First-principles data

Compound; Symmetry; System; Theory; Remark; Result; lab value
TlSmSe2; R-3m; -; HSE; 4f levels left out; computed band gap 1.67 eV; -
HfO2: the (−111) surface of monoclinic HfO2 with 2 F and 2 H added, and 1 O removed, structure cba01d; -; -; PBEsol; -; energy from the start -2.49 eV; -
SrHCl; P4/nmm; -; an estimate of Eu²⁺'s light (r2SCAN+U ΔSCF and a learned potential's force constants); -; "estimated Stokes shift of Eu²⁺ 0.60 eV; estimated width of Eu²⁺'s emission band at 300 K 350 meV"; -
Yb3SiO; Pnma; -; r2SCAN+rVV10; -; volume 19.7 Å³/atom; volume 21.21 Å³/atom (diffraction)
ZrTiO2; P-6; (11-20) surface; r²SCAN; -; surface energy 1.77 J/m2; -
Sr2BiTaO6; R3; -; r²SCAN; -; volume 15.1 Å³/atom; -
CdI; C2/m; -; r2SCAN+D4; -; computed least direct gap 2.47 eV; -
ZnNiF6; R-3; (01-12) surface; r2SCAN+rVV10; -; "semilocal ionisation energy 10.20 eV; semilocal electron affinity 8.30 eV"; -